{"formula": "Al₃Co₄Fe", "sg": "Im-3m", "xc": "PBE", "density [g/cm3]": 6.684, "mean nearest-neighbour distance [Å]": 2.468, "length of lattice vector a [Å]": 5.699, "average distance from Fe to its 8 nearest neighbors [Å]": 2.468, "average distance from Al to its 8 nearest neighbors [Å]": 2.468}
{"formula": "ordered Ge₀.₄Si₀.₆", "sg": "C2/m", "case": "P_Si center (site 2 of 3), 1/18 substitution", "xc": "PBE", "length of lattice vector a [Å]": 13.04, "lattice parameter b [Å]": 3.952, "lattice parameter c [Å]": 9.625, "average bond length at the dopant site (4 nearest neighbors) [Å]": 2.386, "ΔV_atom/V_atom [%]": -0.690}
{"formula": "AlIn₂N₃", "sg": "P3m1", "case": "C_N center (site 6 of 6), 1/18 substitution", "xc": "PBEsol+D3(BJ)", "remark": "doubtful: it includes the strain energy of another functional's geometry", "substitutional energy [eV]": 4.15}
{"formula": "CuInY₂", "sg": "P4/mmm", "xc": "r2SCAN", "bulk modulus K [GPa]": 68}
{"formula": "ordered Sb₂S₀.₅SeTe₁.₅", "sg": "Cm", "xc": "PBE+D3", "formation enthalpy [eV atom⁻¹]": -0.21}
{"formula": "Fe2Co3Ga", "sg": "P4/mmm", "xc": "PBEsol", "elastic constant C13 [GPa]": 168.5, "elastic constant C33 [GPa]": 293.7, "elastic constant C44 [GPa]": 139.6, "largest on-site spin moment [μ_B]": 2.748}
{"formula": "K₃Nb₂O₉Ta", "sg": "Amm2", "case": "neutral V_K center (site 2 of 2), relative to the pure elements, supercell of 30 atoms", "xc": "r2SCAN", "remark": "doubtful: it includes the strain energy of another functional's geometry", "defect formation enthalpy ΔHf [eV]": 5.01}
{"formula": "ordered Al₀.₇₅In₀.₂₅N", "sg": "P-43m", "xc": "PET-OMat-S (machine-learned potential)", "cell volume per atom [Å^3/atom]": 11.8}
{"formula": "MgAl2O4", "sg": "Imma", "case": "Zn substituting for Al (6-fold site), 1 in 8", "xc": "PBEsol", "total magnetization of the cell [μ_B]": 0.997, "largest on-site spin moment [μ_B]": 0.127}
{"formula": "Ta2O5", "sg": "Cmmm", "case": "neutral O vacancy (site 1 of 3), under -1% of biaxial strain in the (001) plane, 28-atom cell, Ta-rich", "xc": "LDA", "remark": "doubtful: it includes the strain energy of another functional's geometry", "defect formation enthalpy ΔHf [eV]": 1.97}
{"formula": "CsRbSe", "sg": "P4/nmm", "case": "(100) facet, slab thickness = 8.6 Å", "xc": "PET-OMAD-S+D3(BJ) (machine-learned potential)", "γ_surf [J m⁻²]": 0.36}
{"formula": "caustic soda", "sg": "Pbcm", "case": "neutral V_H center, 24-atom supercell", "xc": "r2SCAN", "total magnetization of the cell [μ_B]": 1, "largest on-site spin moment [μ_B]": 0.710}
{"formula": "rubidium hexachlorotellurate(IV)", "sg": "Fm-3m", "xc": "HSE03", "theoretical VBM–CBM gap [eV]": 2.93, "experimental value": "optical gap = 2.38 eV (300 K, diffuse reflectance)"}
{"formula": "ordered Ta₀.₇₅Nb₀.₂₅As₀.₂₅P₀.₇₅", "sg": "Cm", "xc": "r2SCAN", "theoretical VBM–CBM gap [eV]": 0.00}
{"formula": "ordered In₀.₇₅Ga₀.₂₅N", "sg": "P-43m", "case": "Pb_In center, 1/12 substitution", "xc": "PBEsol", "length of lattice vector a [Å]": 4.877, "average bond length at the dopant site (4 nearest neighbors) [Å]": 2.211, "ΔV_atom/V_atom [%]": 1.289}
{"formula": "beta-NaS", "sg": "P63/mmc", "case": "(11-20) surface, 6.7 Å film", "xc": "HSE06", "VBM depth below vacuum [eV]": 4.74}
{"formula": "GeO₄Ti", "sg": "Immm", "xc": "LDA", "density [g/cm3]": 4.611, "mean nearest-neighbour distance [Å]": 1.811, "length of lattice vector a [Å]": 3.711, "lattice parameter b [Å]": 8.330, "lattice parameter c [Å]": 8.597, "average distance from Ti to its 4 nearest neighbors [Å]": 1.852}
{"formula": "ordered Hf₀.₅Ti₀.₅N", "sg": "P-3m1", "case": "(10-10) facet, slab thickness = 10.5 Å", "xc": "PBEsol", "γ_surf [J m⁻²]": 1.91}
{"formula": "ordered BaHf₀.₅Zr₀.₅O₃", "sg": "P4/mmm", "case": "neutral Liᵢ center, 30-atom supercell", "xc": "PBEsol", "max. displacement of host atoms [Å]": 0.394}
{"formula": "PbSnSe2", "sg": "R-3m", "case": "(11-20) surface, 6.4 Å film", "xc": "PBEsol", "mean nearest-neighbour distance [Å]": 2.889, "film thickness measured between the outermost atomic centers [Å]": 4.077, "closest atom–atom distance [Å]": 2.834}
{"formula": "Al₂InSb₃", "sg": "P3m1", "xc": "PBE0@PBE", "theoretical minimum direct band gap [eV]": 1.733}
{"formula": "MoSi₆W₂", "case": "slab model of the (100) surface, film thickness ca. 12 Å, Miller indices {112} referred to the underlying tetragonal lattice", "xc": "SCAN", "DOS within ~0.2 eV of EF [states/eV per atom]": 0.286}
{"formula": "AsPS₃", "sg": "P2₁/c", "xc": "B3LYP", "theoretical width of the largest electronic gap close to EF [eV]": 3.002, "theoretical ε(lowest unoccupied) − ε(highest occupied) [eV]": 3.002}
{"formula": "CoFe", "sg": "Imma", "case": "(001) facet, slab thickness = 7.9 Å", "xc": "PET-OMat-S (machine-learned potential)", "γ_surf [J m⁻²]": 2.27}